DFT results

According to PBE+SOC, Li2O [Pn-3m] has a calculated bandgap of 2.8 eV. When Li2O (Fm-3m) is measured, the band gap is 8.0 eV.

At the r2SCAN level, CaCo2O4 [Pnma] (under uniaxial strain of +0.5% in the [100] direction) shows a m_e* of 1.89 mₑ.

At the PBE level, LiScTa [P63/mmc] shows a N(E) within ~0.2 eV of E_F of 1.356 states/eV per atom.

According to r2SCAN, Li2NbO6Ta [R-3] (remark: doubtful: it includes the strain energy of another functional's geometry) has a heat of formation of -2.8 eV per atom.

At the HSE06 level, CrTi3ZrN5 [I4mm] (-1.6% biaxial strain in the (001) plane) shows a total magnetic moment per atom of 0.2 μ_B/atom.

According to PET-OMat-S (machine-learned potential), AsGaInN [R3m] (+1% (11-20) biaxial strain) has a mean atomic volume of 20 Å^3/atom.

According to PBE, NbO4V [I-4m2] (-0.5% (001) biaxial strain) has a total magnetic moment per atom of 0.3 μ_B/atom.

At the PBE level, STe2Y2 [P-6m2] shows a C13 of 12.24 GPa, a C33 of 120.7 GPa, a C44 of 11.26 GPa, a ν_VRH of 0.348, a polycrystalline P-wave velocity of 3.902 km s⁻¹ and a transverse elastic wave velocity in the polycrystal of 1.885 km s⁻¹.

At the r2SCAN level, C2Hf3N6Nb5 [Amm2] (ε_biax = +2% in the (001) plane, all other strains zero) shows a N(E) within ~0.4 eV of E_F of 0.324 states/eV per atom, a strain energy of 18.14 meV per atom and an average of the two in-plane principal stresses (tension taken as positive) of 12.59 GPa.

At the PBE level, NaO3Ti2 [P-3m1] (under uniaxial strain of -3.6% in the [11-20] direction) shows a calculated bandgap of 0.0 eV.

According to PBEsol, Sn2Sb2Te5 [P-1] has a calculated density of 6.404 g/cm³ and an avg. NN distance r_NN of 2.999 angstrom.

According to LDA, Sn3CdO4 [P4mm] has a hole effective mass (harmonic mean over directions) of 0.950 mₑ.